Computed values

wakefieldite (yttrium orthovanadate), +2% equibiaxial strain in (100) by SCAN+rVV10 → me* 1.17 mₑ
MgPb3S3Se (R3m, rhombohedral), +3% equibiaxial strain in (0001) by TASK → calculated energy band gap 1.72 eV
nitronium nitrate (dinitrogen pentoxide), under 2 GPa by HSE06+D3 → volume change -7.509 %
Ca3SnF2 (Cmcm, orthorhombic), under 1.5 GPa by r²SCAN (remark: doubtful) → hole conductivity effective mass (directional harmonic mean) 0.579 mₑ
Pt6Ag2Zn (Fmmm, orthorhombic), +3.6% equibiaxial strain in (001) by r²SCAN → average DOS within approximately ±0.2 eV of the Fermi level 0.893 states/eV per atom, ΔE vs. the undeformed cell 23.10 meV/atom, mean biaxial stress (tension positive) 5.855 GPa
Sc5In3 (I4/mmm, tetragonal) by MACE-MPA-0 (machine-learned potential) (remark: without LO-TO splitting) → maximum zone-center phonon frequency (no LO-TO splitting) 203 cm⁻¹
Ta5Mn4Ir (P4/mmm, tetragonal), +1.2% [110] uniaxial strain by GGA-PBEsol → average DOS within approximately ±0.2 eV of the Fermi level 0.658 states/eV per atom, ΔE vs. the undeformed cell 1.500 meV/atom, uniaxial normal stress (compression negative) 2.687 GPa
KNaMnH6 (P42/mmc, tetragonal) by DFT-LDA → me* 1.59 mₑ
AgNi8CuSn2 (P3m1, trigonal) by mBEEF → average DOS within approximately ±0.4 eV of the Fermi level 0.999 states/eV per atom
CdHg3Zn3Te7 (R3m, rhombohedral), +2.4% equibiaxial strain in (0001) by Stillinger-Weber (force field) → atomic volume 32.1 Å3/atom
chalcopyrite ZnSnAs2 (I-42d), +1.5% biaxial strain in the (001) plane by HSEsol → calculated Eg^dir 0.421 eV [observed: unstrained ZnSnAs2 (I-42d): band gap 0.7 eV (polycrystal, thermal gap from Arrhenius slope of high-temperature conductivity)]
CSe2 (P63/mmc) by vdW-DF2 → E_form 1.63 eV per atom
chromium(II) sulfide (P63/mmc, hexagonal), +2.4% equibiaxial strain in (0001) by GGA-PBEsol → ΔE vs. the undeformed cell 7.414 meV/atom, mean biaxial stress (tension positive) 3.722 GPa
Ti4AlC2Te (P-6m2) by r2SCAN+rVV10 (remark: doubtful: it includes the strain energy of another functional's geometry) → E_form -0.79 eV per atom
CaF2-type nickel disilicide, -1.5% equibiaxial strain in (001) by GGA-PBEsol (remark: doubtful) → ΔE vs. the undeformed cell 2.256 meV/atom
Au3In3S3Te2Se (Cm, monoclinic) by PET-OMAD-S (machine-learned potential) → E_form -0.17 eV per atom